Computed values

crystal, space group, system, experiment, theory, remark, result
HfSSe, Cm, -, -, r2SCAN+D3(BJ), -, average volume per atom 24 Å³ per atom
CrTiHfN3(010) surface, No. 44, 6.5 Å film, -, DFT-PBEsol, -, density of states within about 0.2 eV of the Fermi energy 0.352 states/eV per atom; DOS spin polarization near EF 5.93 %; largest on-site spin moment 2.559 μ_B
Sc2Ge2S5, No. 164, -, -, DFT (LDA), -, calculated energy gap 0.9 eV
WO3, No. 113, "Ta-for-W substitution, 25% Ta", -, DFT-PBE, "doubtful: the moment doesn't fit the electron count, so bands are partly filled on this k-mesh", net spin magnetic moment per cell 0.555 μ_B; largest on-site spin moment 0.121 μ_B
Bi3SbS2TeSe3, No. 8, -, -, r2SCAN+D3(BJ), -, "reciprocal of the direction-averaged inverse hole effective mass 0.299 mₑ; energy of mixing ΔE_mix (reference states: Bi3SbS2Te4 and Bi3SbS2Se4, both in space group Cm) -10.57 meV per atom"
Si2GeSn, P3m1, "(11-20) surface, 8.2 Å film, hydrogen-capped", -, DFT-PBEsol, -, electron affinity (EA) 3.4 eV
Cd2AsBr, P3m1, "(11-20) surface, 6.7 Å film", -, DFT-PBEsol, -, mean nearest-neighbour distance 2.579 Å; height difference between the highest and lowest nuclei in the film 5.065 Å; shortest interatomic contact 2.503 Å
ilmenite-type ZnSnO3(0001) surface, No. 148, 4.8 Å film, -, WC, -, electron affinity (EA) 4.1 eV
SiC3, Cc, -, -, DFT (r2SCAN), -, D_calc 3.579 g cm⁻³; mean nearest-neighbour distance 1.652 Å; unit cell dimension a 6.630 Å; unit-cell parameter b 4.939 Å; c lattice constant 4.858 Å; lattice angle β of the conventional cell 131.6 °
Hf3ZrSeS7, -, sheet, -, DFT-PBEsol, -, calculated energy gap 1.0 eV
alpha-MoB2, P6/mmm, "(11-20) surface, 4.5 Å film", -, rev-vdW-DF2, -, density of states within about 0.2 eV of the Fermi energy 0.589 states/eV per atom
Ga3PAsSb, No. 156, -, -, DFT (LDA), doubtful: it includes the strain energy of another functional's geometry, ΔEf -0.2 eV/atom
Pb3Se2Te, C2/m, "Ga substituting for Pb (site 2 of 2), 1 in 15", -, AM05, doubtful, net spin magnetic moment per cell 0.007 μ_B; largest on-site spin moment 0.001 μ_B
Ba3N, No. 193, "Sr-for-Ba substitution, 1 in 18", -, DFT-PBE, -, substitution energy 0.0 eV
Ga3PO7, No. 160, -, "a = 7.897, c = 6.757 Å (single crystal, 293 K, single-crystal XRD), density = 4.843 g/cm³ (trigonal, calculated from X-ray cell)", DFT-PBE, -, unit cell dimension a 8.015 Å; c lattice constant 6.825 Å; D_calc 4.620 g cm⁻³; mean nearest-neighbour distance 1.733 Å; average distance between P and its 4 nearest neighbours 1.548 Å
BiSbSe3, Cm, "sheet, 1 layer", -, PBE+D3(BJ), doubtful, electron affinity (EA) 4.9 eV
SiGeO4, No. 65, "neutral Si-on-Ge antisite defect, 24-atom cell", -, DFT-PBE, -, average outward displacement of the defect's nearest neighbors -0.069 Å; largest host-atom relaxation distance 0.089 Å
perovskite CsCdF3, -, "neutral Cu interstitial defect, 40-atom cell", -, DFT (r2SCAN), -, largest host-atom relaxation distance 0.435 Å
CdHg2Te3, C2, "Mg substituting for Hg, 1 in 8", -, DFT (r2SCAN), -, calculated largest spacing between adjacent energy levels near the Fermi level 1.001 eV; calculated HOMO-LUMO gap 1.001 eV
InBAsBi(11-20) surface, No. 160, 6.2 Å film, -, DFT-PBE, -, work function 4.6 eV
ZrP2(010) surface, No. 62, 7.0 Å film, -, revPBE, doubtful: it includes the strain energy of another functional's geometry, surface energy 1.2 J m-2
Ra, Im-3m, "(110) surface, 7.2 Å film", -, DFT (r2SCAN), -, work function 2.3 eV
Y2O3, No. 60, -, Y2O3 (Ia-3): density = 5.01 g/cm³ (theoretical density), DFT-PBE, -, unit cell dimension a 8.373 Å; unit-cell parameter b 5.788 Å; c lattice constant 5.904 Å; D_calc 5.242 g cm⁻³; mean nearest-neighbour distance 2.243 Å; shortest interatomic contact 2.240 Å
NaSbTe2(11-20) surface, No. 166, 4.4 Å film, "bulk NaSbTe2 (alloy, Fm-3m): band gap = 0.47 eV", PBE0@PBE, -, calculated energy gap 2.7 eV
Cr3Si-type Zr3Hg, -, "neutral Zr-on-Hg antisite defect, 32-atom cell, Hg-rich", -, DFT-PBEsol, -, defect formation enthalpy ΔHf 2.0 eV
NaBi, -, "thin film exposing the (110) face, about 14 Å thick ({100} on the underlying cubic axes)", -, DFT (LDA), -, work function 3.3 eV
beta-Sn3N4(0001) surface, No. 176, 5.2 Å film, Sn3N4 (Fd-3m): ionisation energy = 5.9 eV (film), DFT-PBEsol, -, E_vac − E_VBM 5.7 eV
Sb2Se2Te, R3m, "sheet, 2 layers", -, PBE+D3(BJ), -, mean nearest-neighbour distance 2.908 Å; thickness d from the bottommost to the topmost atom 16.58 Å; mean layer spacing 9.619 Å
Al3AsSb2(010) surface, No. 44, 6.3 Å film, -, DFT (LDA), -, surface energy 0.8 J m-2
beta-Ge3N4, -, "neutral Cu interstitial defect, 28-atom cell, N-rich", -, DFT-PBE, -, defect formation enthalpy ΔHf 3.1 eV
MgCdSn2O6, No. 146, "Sb-for-Sn substitution (site 1 of 2), 1 in 8", -, DFT-PBEsol, doubtful, substitution energy 1.3 eV
beta-AlH3, -, "neutral Al vacancy, 64-atom cell", -, DFT-PBEsol, -, largest on-site spin moment 0.038 μ_B